First-principles data

formula; space group; case; theory; remark; result; experiment
Al2AsSb; R3m; +3% uniaxial strain along [11-20], other dimensions held; DFT-PBE; -; calculated Eg (direct) 0.157 eV; -
ordered InSe₀.₅S₀.₅; #31; -; SevenNet-0 (machine-learned potential); -; incompressibility 24 GPa; -
half-Heusler HfNiSi; -; at 16 GPa; DFT-r2SCAN; -; calculated band gap 0.93 eV; -
MgMo₂O₈Zn; #3; -; PET-OMat-S (machine-learned potential); -; min. optical phonon freq. at Γ (imag. as negative) 97.50 1/cm; -
h-BN; P63/mmc; -; rev-vdW-DF2; -; "modulus of rigidity (Hill average) 92.91 GPa; isotropic Young's modulus in the Voigt–Reuss–Hill (VRH) scheme 227.8 GPa; elastic constant C11 882.3 GPa; elastic constant C12 200.4 GPa; elastic constant C13 -2.79 GPa"; "Young's modulus = 33.78 GPa (hexagonal, ceramic, 298 K, hot-pressed, perpendicular to pressing), C11 = 811 GPa (hexagonal layered, inelastic x-ray scattering), C12 = 150 GPa (hexagonal); BN (cubic, F-43m): shear modulus = 405 GPa (polycrystal, 298 K, binderless sintered, grain size 2-12 um)"
filled skutterudite Fe₄PrSb₁₂; -; -; DFT-PBE; -; a 9.185 Å; a = 9.135 Å (filled skutterudite)
Fe3Ag3Ga2; Pmmm; -; DFT-PBE; -; "density of states within about 0.2 eV of the Fermi energy 0.729 states/eV per atom; spin polarisation near the Fermi level -44.62 %; largest on-site spin moment 2.600 μ_B"; -
cubic spinel CdIn₂O₄; -; -3% biaxial strain in the (110) plane; RPBE; -; volume 14.6 Å^3/atom; unstrained CdIn2O4 (Fd-3m): volume = 13.75 Å³/atom (diffraction)
MnMoPb₂Sn₂; #21; -; DFT-PBE; -; calculated gap between occupied and unoccupied bands at the sampled k-points (may overestimate the band gap, reported as 0 below 0.1 eV) 0.00 eV; -
Au₂BiGaGd₂; #187; -; DFT-r2SCAN; -; net magnetic moment μ 2.50 μ_B/atom; -
BCd₄Co₆; #194; -; DFT-PBE; -; largest on-site spin moment 1.150 μ_B; -
LaPd₂Si₂; #139; +1.5% biaxial strain in the (001) plane; DFT-PBE; -; "density of states within about 0.2 eV of the Fermi energy 0.488 states/eV per atom; energy difference ΔE with respect to the unstrained lattice 3.766 meV per atom; mean biaxial stress (tension positive) 2.272 GPa"; -
GeO₈SiSn₂; #1; +0.8% biaxial strain in the (010) plane; DFT-r2SCAN; -; volume 18.3 Å^3/atom; -
zinc-blende InP; F-43m; -; DFT (LDA); -; "VRH Poisson's ratio 0.293; HV (empirical estimate) 5.118 GPa; isotropic aggregate VP 4.884 km s⁻¹; vt (polycrystal) 2.641 km s⁻¹; Debye temperature from elastic wave velocities 300.5 K"; Poisson's ratio = 0.36, microindentation hardness = 4.22 GPa (zinc blende, 20 g load, PMT-3 microhardness tester), longitudinal speed of sound = 5.13 km/s, transverse speed of sound = 3.1 km/s, Debye temperature = 321 K (zincblende, 300 K)
TlGaSSe; P3m1; -; PBE+D3(BJ); -; "mass per unit volume 6.170 g/cm^3; mean nearest-neighbor separation 2.543 Å; a 3.871 Å; unit-cell edge length c 15.97 Å; mean bond length between the Tl site and its 4 nearest neighbours 2.679 Å"; -
MoN₄Ti₂V; #8; +2.4% biaxial strain in the (010) plane; DFT-PBE; -; volume 9.9 Å^3/atom; -
4H-Au; P63/mmc; -; RPBE; -; avg. Fermi velocity vF 13.40 10⁵ m/s; -
tetragonal HfO₃Sr; #140; -; MACE-MPA-0 (machine-learned potential); -; volume 13.9 Å^3/atom; -
MgZr₃; #221; -; PBEsol+SOC; -; "density of states within about 0.2 eV of the Fermi energy 1.039 states/eV per atom; avg. Fermi velocity vF 2.599 10⁵ m/s"; -
Al₃Ga₂InN₆; #156; -; optB88-vdW; -; calculated band gap 1.16 eV; -
LiC; Immm; +3% uniaxial strain along [001], other dimensions held; PET-MAD-S 1.6 (machine-learned potential); -; "energy difference ΔE with respect to the unstrained lattice 2.642 meV per atom; tension-positive uniaxial stress 2.390 GPa"; -
BaBi₂MgSb₂; #8; -; DFT-PBE; -; ΔEf -0.29 eV atom⁻¹; -
IrO₂; #136; +1.5% biaxial strain in the (001) plane, other dimensions held; DFT-PBEsol; without LO-TO splitting; maximum zone-center phonon frequency (no LO-TO splitting) 714 1/cm; unstrained IrO2 (rutile, P42/mnm): highest zone-centre phonon = 752 cm⁻¹ (A1g, highest of Raman-active modes only, Raman scattering)
Co₇Ge₆Ti₄; #229; at 2 GPa; MACE-MPA-0 (machine-learned potential); -; volume 13.1 Å^3/atom; -